[r²SCAN] Y2Si2O7 (Fd-3m), temperature: 300: lattice thermal conductivity along the c axis at room temperature (BTE, r2SCAN) = 7.80 W/(m·K); vs experiment: Y2Si2O7 (C2/m): thermal conductivity = 6.3 W/(m K) (polycrystal, 295 K, steady-state thermoreflectance)
[AMSET, without screening, in r²SCAN with spin-orbit coupling] AgCu2PSe4 (I-42m), temperature: 600, carriers: holes, doping: 19: AMSET hole drift mobility at T = 600 K = 36 cm² V⁻¹ s⁻¹, Seebeck coefficient calculated with AMSET at 600 K and a hole concentration of 10¹⁹ cm⁻³ = 457 μV/K, maximum p-type power factor at 600 K from AMSET = 34.8 μW/(cm K²)